Computed values

Task: estimate the GGA-PBE result for Pb4SSe3 (P4/mmm) (-4.5% uniaxial strain along [001], other dimensions held) (remark: doubtful).
Answer: strain-induced change in total energy 27.49 meV per atom

Q: What does GGA-PBEsol give for Sc2YN3 (P-3m1) (-1% biaxial strain in the (0001) plane)?
A: The density of states N(E) averaged over approximately EF ± 0.2 eV is 0.032 states/eV per atom, the strain-induced change in total energy is 3.582 meV per atom and the average in-plane stress (tensile positive) is -4.545 GPa.

Q: What does GGA-PBEsol give for Zr4PtZn (C2/m)?
A: The formation energy per atom is -0.5 eV/atom.

Task: estimate the GGA-PBEsol result for ScTaO4 (Pc) (+1% biaxial strain parallel to (010)).
Answer: strain-induced change in total energy 1.592 meV per atom and average in-plane stress (tensile positive) 2.504 GPa

Task: estimate the PET-OMat-S (machine-learned potential) result for TaWN2 (P-6m2).
Answer: formation energy per atom -0.7 eV/atom

Task: estimate the GGA-PBE result for Sn2GeSiO8 (Imm2) (-1.2% biaxial strain parallel to (001)).
Answer: mean atomic volume 11 A^3/atom

Task: estimate the GGA-PBEsol result for Ba3ZrTi2O9 (Cmm2) (biaxially strained by +1.6% in the (100) plane, cell otherwise fixed).
Answer: calculated bandgap energy 2.1 eV

Q: What does vdW-DF-C09 give for TaS2 (P63/mmc) (at the lattice parameters of TaSe2)?
A: The density of states N(E) averaged over approximately EF ± 0.2 eV is 0.844 states/eV per atom.

Task: estimate the GGA-PBEsol result for Hf3Zr2CN4 (R3m).
Answer: lattice parameter a 3.213 angstrom, cell parameter along the c axis 39.30 angstrom, calculated density 11.15 g/cm3, average nearest-neighbour interatomic distance 2.257 angstrom, distance from hafnium to the closest atom in its first coordination shell 2.228 angstrom and longest Hf–neighbour distance in the first coordination sphere 2.299 angstrom

Q: What does GGA-PBEsol give for orthorhombic WP2 (+1.12% shear deformation between [100] and [010])?
A: The calculated bandgap energy is 0.0 eV.
When unstrained WP2 (Cmc21) is measured, the band gap is 0 eV (a metal, no gap).

Task: estimate the HSE06@PBE result for Cs2KInI6 (Fm-3m) (+1.2% biaxial strain parallel to (001)).
Answer: calculated bandgap energy 2.1 eV

Q: What does GGA-PBE give for CaCu2Si2 (I4/mmm) (P = 4 GPa)?
A: The calculated bandgap energy is 0.0 eV.

Task: estimate the GGA-PBEsol result for Pb2ZrHfO6 (P4mm).
Answer: formation energy per atom -2.6 eV/atom

Q: What does GGA-PBEsol give for L12 Ni3Al (P = 16 GPa)?
A: The net magnetization is 0.2 μB per atom.
As measured, Ni3Al (L12, Pm-3m) at ambient pressure has a saturation moment per atom of 0.0575 μB.

Task: estimate the PET-OMat-S (machine-learned potential) result for In5PSb4 (R3m) (+6.75% shear strain between [0001] and [1-100]).
Answer: strain-induced change in total energy 7.650 meV per atom and shear stress τ 1.090 GPa

Q: What does PBEsol+SOC give for GaAl2As2Sb (P3m1) (at the lattice parameters of GaAl2P2Sb) (remark: doubtful: the gap is so narrow that the bands may be crossed or inverted)?
A: The calculated lowest direct bandgap is 0.066 eV.

Task: estimate the PET-OMat-S (machine-learned potential) result for Fe3Co2 (I4/mmm).
Answer: bulk elastic modulus 177 GPa

Task: estimate the PET-OMAD-S (machine-learned potential) result for wurtzite InAs (P63mc).
Answer: mean atomic volume 28 A^3/atom
Experimentally, InAs (F-43m) has a volume of 27.79 Å³/atom (diffraction).

Q: What does PET-MAD-S 1.6 (machine-learned potential) give for SiS2 (P63/mmc) (remark: doubtful: it includes the strain energy of another functional's geometry)?
A: The formation energy per atom is -0.1 eV/atom.
As measured, SiS2 (Ibam) has a formation enthalpy of -250.6 kJ/mol (298 K).

Task: estimate the LDA result for NaLiTaNbO6 (R3).
Answer: lattice parameter a 5.269 angstrom, cell parameter along the c axis 13.65 angstrom, calculated density 6.068 g/cm3 and average nearest-neighbour interatomic distance 1.958 angstrom

Task: estimate the r²SCAN result for a free-standing 2D crystal of CdCl2.
Answer: electron affinity 3.7 eV

Task: estimate the LDA result for Li4AgCl5 (R-3m).
Answer: electron band mass 0.63 m_0

Q: What does MACE-MPA-0 (machine-learned potential) give for CuCo2BiO4 (C2/m) (P = 20 GPa)?
A: The mean atomic volume is 11 A^3/atom.

Task: estimate the PET-OMat-S (machine-learned potential) result for TaAsCl (P-3m1) (remark: doubtful: it includes the strain energy of another functional's geometry).
Answer: energy relative to the P-6m2 ordering with 33% unlike pairs 12.11 meV per atom

Task: estimate the LDA result for a sheet of NbSeTe.
Answer: density of states N(E) averaged over approximately EF ± 0.2 eV 1.045 states/eV per atom

Task: estimate the GGA-PBE result for LaTaO4 (I-4m2).
Answer: lowest optical phonon frequency at Γ (imaginary shown as negative) -114.1 1/cm, mean electronic dielectric constant ε∞ 4.646, directionally averaged long-wavelength refractive index 2.155 and Δn (ne − no) -0.101
In the lab, LaTaO4 (monoclinic P21/c) shows an electronic permittivity of 4.63 (ceramic, 300 K, infrared reflectivity fit).

Q: What does GGA-PBE give for InN (-1.5% biaxial strain parallel to (10-10))?
A: The strain-induced change in total energy is 5.101 meV per atom and the average in-plane stress (tensile positive) is -3.199 GPa.

Task: estimate the LDA result for ZnGeN2 (P3m1) (at the lattice parameters of ZnSiN2) (remark: without LO-TO splitting).
Answer: maximum zone-center phonon frequency (no LO-TO splitting) 865 1/cm
In experiments on unstrained ZnGeN2 (Pna21), the highest zone-centre phonon is 785.9 cm⁻¹ (single crystal, polarized micro-Raman).

Task: estimate the GGA-PBEsol result for Ge3Si3N8 (P-6) (biaxially strained by +2.4% in the (0001) plane, cell otherwise fixed).
Answer: static relative permittivity 9

Task: estimate the rSCAN result for a free-standing 2D crystal of FeGaO2I2 (remark: doubtful).
Answer: valence band maximum below the vacuum level 5.6 eV

Task: estimate the PET-OMat-S (machine-learned potential) result for wurtzite AlAs (P63mc) (+3% shear deformation between [0001] and [11-20]).
Answer: strain-induced change in total energy 2.300 meV per atom and shear stress τ 1.054 GPa

Task: estimate the r²SCAN result for W6Mo (Fmmm) (-1% biaxial strain parallel to (010)).
Answer: density of states N(E) averaged over approximately EF ± 0.2 eV 0.431 states/eV per atom, strain-induced change in total energy 5.748 meV per atom and average in-plane stress (tensile positive) -5.945 GPa